Computed values

triclinic CuMn2(AsO4)2 (space group P-1, #2)
functional: r2SCAN+U
average volume per atom: 12.7 Å3/atom

orthorhombic MoCoB3 (space group Cmcm, #63)
functional: r2SCAN
average volume per atom: 8.3 Å3/atom

tetragonal Y4Rh3Ag (space group P4/mmm, #123)
functional: r2SCAN
average volume per atom: 20.9 Å3/atom

orthorhombic Ca2PtCuAl4 (space group Amm2, #38)
functional: r2SCAN
average volume per atom: 19.5 Å3/atom

garnet-type Cd3Sc2Ge3O12
functional: r2SCAN
average volume per atom: 12.1 Å3/atom
lab value: volume = 12.08 Å³/atom (diffraction)

HfTaMo6 (space group Amm2)
functional: r2SCAN
average volume per atom: 16.4 Å3/atom

orthorhombic V2Pd6Cu (space group Fmmm, #69)
functional: r2SCAN
average volume per atom: 14.3 Å3/atom

KCaCoH6 (space group F-43m)
functional: r2SCAN
average volume per atom: 10.8 Å3/atom

orthorhombic MgH4C4O6 (space group I222, #23)
functional: r2SCAN
average volume per atom: 8.8 Å3/atom
lab value: volume = 9.49 Å³/atom (273 K, diffraction)

NbNiAuZn (space group P4mm)
functional: r2SCAN
average volume per atom: 14.6 Å3/atom

hexagonal Ag3Ga (space group P-6m2, #187)
functional: r2SCAN
average volume per atom: 17.0 Å3/atom

tetragonal Ra2ZnGe2O7 (space group P-421m, #113)
functional: r2SCAN
average volume per atom: 17.0 Å3/atom

triclinic Ce2Ge3O9 (space group P-1, #2)
functional: r2SCAN+U
average volume per atom: 12.4 Å3/atom

triclinic MgIn6WO12 (space group P-1, #2)
functional: r2SCAN+U
average volume per atom: 12.6 Å3/atom

tetragonal Rb2AlH5 (space group P4/mmm, #123)
functional: r2SCAN
average volume per atom: 17.4 Å3/atom

rhombohedral LaZnSbS (space group R-3m, #166)
functional: r2SCAN+rVV10
average volume per atom: 26.6 Å3/atom

orthorhombic Cs2KAlP2 (space group Ibam, #72)
functional: r2SCAN+rVV10
average volume per atom: 31.4 Å3/atom

Sc2Ta4Sn3C3 (space group C2/c)
functional: r2SCAN
average volume per atom: 16.1 Å3/atom

triclinic BiZr3F15 (space group P-1, #2)
functional: r2SCAN
average volume per atom: 13.6 Å3/atom

cubic RbSrCoH6 (space group F-43m, #216)
functional: r2SCAN
average volume per atom: 12.8 Å3/atom

Sr2MnGaS5 (space group P1)
functional: r2SCAN
average volume per atom: 22.5 Å3/atom

triclinic Bi2CrPaO6 (space group P1, #1)
functional: r2SCAN+U
average volume per atom: 16.8 Å3/atom

cubic Hf4Ru7Si6 (space group Im-3m, #229)
functional: r2SCAN
average volume per atom: 15.0 Å3/atom

Rb2CuCl2F2 (space group Immm)
functional: r2SCAN
average volume per atom: 21.8 Å3/atom

YCu3Al2 (space group Cmmm)
functional: r2SCAN
average volume per atom: 15.7 Å3/atom

Rb4PtO4 (space group C2/m)
functional: r2SCAN
average volume per atom: 21.2 Å3/atom

orthorhombic CaEuAu2In4 (space group Amm2, #38)
functional: r2SCAN
average volume per atom: 24.1 Å3/atom

trigonal SrCuAtO6 (space group P312, #149)
functional: r2SCAN
average volume per atom: 14.4 Å3/atom

monoclinic Ba2Ni2Sb2N (space group C2/m, #12)
functional: r2SCAN
average volume per atom: 24.1 Å3/atom

orthorhombic Ba4Pd3Si (space group Pmm2, #25)
functional: r2SCAN
average volume per atom: 31.7 Å3/atom

rhombohedral Mn6VO12 (space group R-3, #148)
functional: r2SCAN+U
average volume per atom: 9.9 Å3/atom

antiperovskite Ca3BiN
functional: r2SCAN
average volume per atom: 23.3 Å3/atom
lab value: volume = 23.36 Å³/atom (diffraction)